Hf3N4 (C2/m); PET-MAD-S 1.6 (machine-learned potential); volume per atom 13.0 Å³ per atom [experiment: Hf3N4 (I-43d): volume = 10.75 Å³/atom (diffraction)]
Mg2SiO4 (P-3m1); r2SCAN-L; volume per atom 10.4 Å³ per atom [experiment: Mg2SiO4 (Pnma): volume = 10.37 Å³/atom (diffraction)]
CsIn3 (I-4m2); PBEsol; volume per atom 34.8 Å³ per atom [experiment: volume = 34.77 Å³/atom (diffraction)]
Ag3Cu2 (P4mm); r2SCAN; volume per atom 15.0 Å³ per atom
W3SeS (Cmcm); rVV10; volume per atom 18.1 Å³ per atom
GaAlBP3 (Imm2); PET-OMAD-S (machine-learned potential); volume per atom 17.1 Å³ per atom
Zr5MoRh4 (P4/mmm); PET-OMat-S (machine-learned potential); volume per atom 18.0 Å³ per atom
Al2B2Sb3As (Cm); rev-vdW-DF2; volume per atom 22.3 Å³ per atom
HfGa2-type TiAl2; PBEsol; volume per atom 15.6 Å³ per atom [experiment: TiAl2 (Cmmm): volume = 16.09 Å³/atom (diffraction)]
In3AlGaP5 (Pm); PBEsol; volume per atom 23.3 Å³ per atom
AgCuIn2Te4 (I-42m); PBEsol; volume per atom 31.2 Å³ per atom
NaAcPb2S4 (I4/mmm); PBEsol; volume per atom 25.9 Å³ per atom
Be2In4SiGeN8 (Amm2); r2SCAN+D3(BJ); volume per atom 11.9 Å³ per atom
ScPdIn2 (C2/m); PET-MAD-S 1.6 (machine-learned potential); volume per atom 20.2 Å³ per atom
Pt3Sn4 (C2/m); PBEsol; volume per atom 20.5 Å³ per atom
Ba3Au3In6SiGe2 (Fmm2); PBEsol; volume per atom 24.9 Å³ per atom